1. F4 Se1(105) surface (space group P2₁2₁2₁): r²SCAN+rVV10 (remark: perhaps lowered by a distortion) surface energy γ 0.2 J/m2
2. B1 Mg1 (space group R3̄m), rich: Mg: r²SCAN E_surf for the lowest-energy termination of the most easily formed face in the Mg-rich limit 0.74 J/m2, Φ (lowest-energy face, lowest-energy termination, Mg-rich limit) 3.95 eV
3. Ca16TiSn15O48 (space group P-1): r²SCANh net magnetic moment μ 0.0 μB/atom
4. As1 In1 Se1 Zn1 (space group R3m): r²SCAN+rVV10 shear modulus G 28 GPa, Young's modulus of elasticity 72 GPa
5. MgSnO3 (space group R3c): r²SCAN, under hydrostatic pressure bulk modulus K under hydrostatic loading 175 GPa
6. LiGa5 (space group P6/mmm), (10-11) surface: r²SCAN+rVV10 (remark: perhaps lowered by a distortion) surface energy γ 0.2 J/m2
7. Ag2HgSnTe2S2 (space group C2): HSE06 calculated Eg^dir 0.83 eV, calculated Eg^SOC 0.71 eV
8. W11Mo5 (space group Pm): r²SCAN formation energy per atom 0.0 eV per atom
9. Gd3 Pd5 (space group Cmcm): r²SCAN shear modulus G 25 GPa, Young's modulus of elasticity 70 GPa
10. Co8 Mn1 (space group I4/mmm): r²SCAN net magnetic moment μ 2.0 μB/atom
11. Nd1 Rh3 Sb2(113̄) surface (space group C2/m): r²SCAN surface energy γ 1.2 J/m2
12. BaPt4As6 (space group C2/c): HSE06 with spin-orbit coupling calculated electronic band gap 0.6 eV
13. La3 N2 (space group P3̄m1): r²SCAN+rVV10 cell volume per atom 23 A^3/atom
14. Cd1 Mg2 Te3 (space group P3m1), neutral cadmium vacancy (V_Cd): r²SCAN+rVV10 M_tot(with vacancy) − M_tot(pristine) 0.00 μB
15. Mn1 Ta1 (space group Pm3̄m), double counting: fixed, kelvin: 600: r²SCAN+DMFT at 600 K with a fixed double counting, paramagnetic paramagnetic DMFT band gap 0.0 eV, DMFT mass enhancement 1.11, DMFT-calculated electronic heat capacity coefficient per f.u. 1.2 mJ/(mol K²), largest long-lived local moment along one axis in paramagnetic DMFT 0.00 μB
16. La1 Mg1 Sn2 (space group I4̄2m), compare: mixture: LDA against the same mixture relaxed again LDA energy relative to the mixture of competing phases -17 meV per atom
17. La2 Pb1 S4 (space group I4̄2d): r²SCAN+rVV10 formation energy per atom -2.0 eV per atom
18. Cd1 Cu2 S4 Si1 (space group Pmn2₁): r²SCAN cell volume per atom 19 A^3/atom; vs expt.: volume 19.24 Å³/atom (diffraction)
19. Al6 Mg4 O13 (space group I4̄3m): r²SCAN ρ 2.71 g/cm^3, E_hull (compound itself excluded from the hull) 116 meV per atom, cohesive energy per atom 5.95 eV per atom
20. Rh1 S1 Sn1(100) surface (space group Pbca): r²SCAN surface energy γ 1.1 J/m2
21. Al1 Ga1 Ni1 O4(110) surface (space group P4₁22): r²SCAN (remark: may be polar) surface energy γ 1.9 J/m2
22. half-Heusler TiNiSn: HSE06 valence band complexity factor Nv*K* from HSE06 5.3, smallest principal hole effective mass (HSE06) 1.27 mₑ, maximum effective mass of holes over all directions with the HSE06 hybrid functional 1.27 mₑ, minimum vertical separation between the two highest valence bands near the VBM (HSE06) 0.00 eV, assured valence-band Fermi surface complexity factor Nv*K* from HSE06 5.3, assured m*_DOS,h (HSE06) 3.86 mₑ
23. Ga1 I3 O9 (space group P6₃): HSE06 calculated Eg^dir 4.96 eV, calculated Eg^SOC 4.84 eV; vs expt.: optical gap 3.94 eV (at an unstated temperature, by optical measurement)
24. Mg2 Mn1 O6 W1(112̄0) surface (space group R3): r²SCAN+U ΔE_H* (anion site) -0.92 eV